DFT results

| Crystal | Symmetry | System | observed | Theory | Remark | Result |
|---|---|---|---|---|---|---|
| HCrO2 | Pm, no. 6 | [001] axis strained uniaxially by +1.2% | unstrained HCrO2 (Pmn21): volume = 7.82 Å³/atom (diffraction) | PBEsol | - | average volume per atom 8.3 Å3/atom |
| CuCdGaO3 | P3m1 | at 8 GPa | - | PBEsol | - | average volume per atom 10.5 Å3/atom |
| alpha-titanium(III) oxide | - | - | density = 4.6 g/cm³ (hexagonal, theoretical density), a = 5.149, c = 13.642 Å (corundum, 298 K) | PBEsol | - | mass density 4.687 g/cm3; mean distance to the closest neighbouring atom 1.999 Å; lattice constant a 5.042 Å; lattice constant c 13.88 Å; average distance from the Ti site to its 6 nearest neighbors 2.027 Å |
| cubic BTO | - | - | refractive index = 2.4 (cubic, single crystal, approximate, above Curie point, interferometry); BaTiO3 (P4mm): electronic permittivity = 5.8 (from n squared), size of the birefringence = 0.097 (single crystal, at 450 nm) | PBEsol | - | average ε∞ 6.716; direction-averaged n(0) 2.592; birefringence (ne − no) 0.000 |
| Mn2SSe | P4mm, no. 99 | - | - | PBE+D3(BJ) | - | density of states within about 0.2 eV of the Fermi energy 0.547 states/eV per atom; avg. Fermi velocity vF 2.823 10⁵ m/s; spin polarization P close to the Fermi level 4.25 %; largest local magnetic moment (spin contribution) 1.457 μ_B |
| CoNi3Si8 | Cmmm, no. 65 | - | - | PBE | - | formation energy per atom -0.40 eV per atom |
| RuFe2Ni | P4/mmm | +1% uniaxial strain along [001] | - | PBEsol | - | magnetic moment 1.30 Bohr magnetons per atom |
| WV2 | Fd-3m, no. 227 | - | - | r2SCAN | - | K0 248 GPa |
| Ag9InSnSb | P4mm | - | - | r2SCAN+rVV10 | doubtful: it includes the strain energy of another functional's geometry | formation energy per atom 0.01 eV per atom |
| Ni5Zn4Ga | P4/m | - | - | PBE | - | density of states within about 0.2 eV of the Fermi energy 0.530 states/eV per atom |
| Hf2Ta3NbC6 | Pm, no. 6 | - | - | r2SCAN+SOC | - | density of states within about 0.4 eV of the Fermi energy 0.266 states/eV per atom |
| Fe3CoPtNi | P3m1, no. 156 | - | - | PBEsol | - | density of states within about 0.2 eV of the Fermi energy 0.936 states/eV per atom; spin polarization P close to the Fermi level -21.61 %; largest local magnetic moment (spin contribution) 2.579 μ_B |